Computed values

compound	symmetry	system	observed	functional	remark	result
hexagonal lanthanum(III) oxide	P-3m1, trigonal	-	band gap = 6.0 eV (approximate)	HSE06@PBE	-	theoretical maximum bandgap in the neighbourhood of the Fermi energy 5.638 eV; theoretical ε(lowest unoccupied) − ε(highest occupied) 5.638 eV
alpha-trisilicon tetranitride	-	Sb-on-Si substitution (site 2 of 2), on 1 of 12 sublattice sites	undoped Si3N4 (P31c): optical gap = 5.6 eV (powder, diffuse reflectance edge)	HSE06@PBE	-	theoretical maximum bandgap in the neighbourhood of the Fermi energy 2.018 eV; theoretical ε(lowest unoccupied) − ε(highest occupied) 1.121 eV; total spin magnetic moment of the cell 1 μB; maximum local spin moment 0.201 μB
ScInAl2O6	R3, rhombohedral	neutral Al vacancy defect (site 2 of 2), 40 atoms/cell	-	HSEsol	-	theoretical maximum bandgap in the neighbourhood of the Fermi energy 3.614 eV; theoretical ε(lowest unoccupied) − ε(highest occupied) 0.771 eV; total spin magnetic moment of the cell 3 μB; maximum local spin moment 0.547 μB
LaScNb2O8	I-4, tetragonal	neutral O vacancy defect (site 2 of 2), 24 atoms/cell	-	GGA-PBE	-	theoretical maximum bandgap in the neighbourhood of the Fermi energy 2.253 eV; theoretical ε(lowest unoccupied) − ε(highest occupied) 0.813 eV
Mg6As2BiSb	Fmm2, orthorhombic	neutral Mg vacancy defect (10-fold site), 30 atoms/cell	-	HSE06@PBE	-	theoretical maximum bandgap in the neighbourhood of the Fermi energy 0.625 eV; theoretical ε(lowest unoccupied) − ε(highest occupied) 0.625 eV
ordered Cd0.5Zn0.5Te	P3m1, trigonal	As-on-Te substitution (next to 1 Cd and 3 Zn), dopant: As, 5.56%	-	PBEsol+D3(BJ)	-	theoretical maximum bandgap in the neighbourhood of the Fermi energy 0.644 eV; theoretical ε(lowest unoccupied) − ε(highest occupied) 0.000 eV
griceite (lithium fluoride)	-	-	band gap = 13.6 eV (NaCl structure)	HSE	-	theoretical maximum bandgap in the neighbourhood of the Fermi energy 11.69 eV; theoretical ε(lowest unoccupied) − ε(highest occupied) 11.69 eV
PtSe2	-	Hf substituting for Pt in a sheet, 1 in 12	-	r²SCAN	-	theoretical maximum bandgap in the neighbourhood of the Fermi energy 1.304 eV; theoretical ε(lowest unoccupied) − ε(highest occupied) 1.304 eV
ordered In0.5Ga0.5S	R3m, rhombohedral	Pb-on-Ga substitution, on 1 of 7 sublattice sites	-	DFT-LDA	-	theoretical maximum bandgap in the neighbourhood of the Fermi energy 0.650 eV; theoretical ε(lowest unoccupied) − ε(highest occupied) 0.000 eV
ordered Zr1.5Hf1.5N4	Imm2, orthorhombic	neutral Zr vacancy defect (6-fold site), 28 atoms/cell	-	HSE	doubtful: the moment doesn't fit the electron count, so bands are partly filled on this k-mesh	theoretical maximum bandgap in the neighbourhood of the Fermi energy 0.771 eV; theoretical ε(lowest unoccupied) − ε(highest occupied) 0.000 eV; total spin magnetic moment of the cell 2.5 μB; maximum local spin moment 0.328 μB
SrZn2P2	P-3m1, trigonal	neutral Sr vacancy defect, 30 atoms/cell	undoped SrZn2P2 (P-3m1): band gap = 1.7 eV (powder, diffuse reflectance)	r²SCAN	-	theoretical maximum bandgap in the neighbourhood of the Fermi energy 1.112 eV; theoretical ε(lowest unoccupied) − ε(highest occupied) 0.000 eV
wurtzite gallium(III) phosphide	-	-	GaP (P63mc): band gap = 2.19 eV (nanostructure, film, 10 K, photoluminescence excitation)	GGA-PBEsol	-	theoretical maximum bandgap in the neighbourhood of the Fermi energy 1.297 eV; theoretical ε(lowest unoccupied) − ε(highest occupied) 1.297 eV
BeO	P42/mnm	N substituting for O, 6.25% N	undoped BeO (wurtzite, P63mc): band gap = 10.5 eV (approximate value)	HSE06@PBE	-	theoretical maximum bandgap in the neighbourhood of the Fermi energy 5.570 eV; theoretical ε(lowest unoccupied) − ε(highest occupied) 2.677 eV; total spin magnetic moment of the cell 1 μB; maximum local spin moment 0.255 μB
ordered LiTa0.5Nb0.5O3	R3, rhombohedral	neutral O vacancy defect (site 2 of 2), 40 atoms/cell	-	GGA-PBE	-	theoretical maximum bandgap in the neighbourhood of the Fermi energy 2.997 eV; theoretical ε(lowest unoccupied) − ε(highest occupied) 0.445 eV
monoclinic bismuth antimonate	C2/c, monoclinic	-	-	DFT-LDA	-	theoretical maximum bandgap in the neighbourhood of the Fermi energy 2.296 eV; theoretical ε(lowest unoccupied) − ε(highest occupied) 2.296 eV
SrTaNO2	C2/m, monoclinic	neutral O vacancy defect (site 4 of 4), 40 atoms/cell	undoped SrTaNO2 (perovskite, I4/mcm): band gap = 2.2 eV	HSE	doubtful: the moment doesn't fit the electron count, so bands are partly filled on this k-mesh	theoretical maximum bandgap in the neighbourhood of the Fermi energy 1.204 eV; theoretical ε(lowest unoccupied) − ε(highest occupied) 0.000 eV; total spin magnetic moment of the cell 1 μB; maximum local spin moment 0.056 μB